We ran r2SCAN on Co2CrS4 in Imma, #74 and found that its B/G is 1.87, its speed of longitudinal sound waves is 6.23 km s⁻¹, its transverse elastic wave velocity vt is 3.48 km s⁻¹, its average speed of sound is 3.87 km s⁻¹, its Debye temp. is 455 K and its κL,min is 1.1 W/(m K).

We ran r2SCAN on Rb2CuClF3 in Aea2, #41 and found that its magnetic moment at the Cu site is 0.72 Bohr magnetons and its magnetic moment at the Cl site is 0.06 Bohr magnetons.

We ran r2SCAN on Sc6IrPd5 in Cmmm, #65 and found that its elastic constant C11 is 190 GPa, its elastic constant C12 is 91.9 GPa, its elastic constant C13 is 107 GPa, its elastic constant C22 is 189 GPa, its elastic constant C23 is 107 GPa and its elastic constant C33 is 172 GPa.

We ran r2SCAN on TaMn3Rh4 in P4/mmm and found that its magnetic moment at the Ta site is -0.10 Bohr magnetons and its magnetic moment at the Rh site is 0.58 Bohr magnetons.

We ran r2SCAN on Ti6FeIr in I4/mmm, #139 and found that its net magnetic moment μ is 0.00 μ_B/atom.

We ran r2SCAN on Ti2CoAl3 in P6_3/mmc, #194 and found that its interband imaginary permittivity ε″ at 0.5 eV is 44, its interband imaginary permittivity ε″ at 0.75 eV is 54, its interband imaginary permittivity ε″ at 1 eV is 37, its interband imaginary permittivity ε″ at 1.25 eV is 29, its interband imaginary permittivity ε″ at 1.5 eV is 30 and its interband imaginary permittivity ε″ at 2 eV is 23.

We ran r2SCAN+rVV10 on Rb2Mg5Sb4 in Cmcm, #63 and found that its 4p orbital population per Rb atom (occupied states) is 6.0, its DOS-weighted average of E − E_VBM over occupied Rb 4p states is -11.74 eV, its 5s orbital population per Sb atom (occupied states) is 1.8, its DOS-weighted average of E − E_VBM over occupied Sb 5s states is -8.62 eV, its 5p orbital population per Sb atom (occupied states) is 4.9 and its DOS-weighted average of E − E_VBM over occupied Sb 5p states is -1.63 eV.

When Mg2ZnAl in Amm2 is calculated with r2SCAN, the mean Mg Bader volume is 7.3 Å^3, the mean Zn Bader volume is 30.2 Å^3 and the mean Al Bader volume is 29.8 Å^3.

When Ca3Fe4Si4 in I-43m, #217 is calculated with r2SCAN, the net magnetic moment μ is 0.00 μ_B/atom.

When Cs2Li2TiSe4 in C222, #21 is calculated with r2SCAN+rVV10, the density of states effective mass for electrons is 2.4 m_e, the effective density of states at the conduction band edge at 300 K is 9.5e+19 cm^-3, the energy difference between the first and second conduction bands is 0.05 eV, the hole mass is 1.1 m_e, the hole DOS effective mass is 1.1 m_e and the Nv at 300 K is 2.7e+19 cm^-3.

When Mg2Ni6C in Fm-3m, #225 is calculated with r2SCAN, the heat of formation is -0.18 eV atom⁻¹.

In experiments on Fe2NiSi (F-43m), the saturation moment per atom is 1.025 μB (inverse Heusler, Hg2CuTi type, SQUID magnetometry). We ran r2SCAN on Fe2NiSi in F-43m, #216 and found that its net magnetic moment μ is 1.36 μ_B/atom.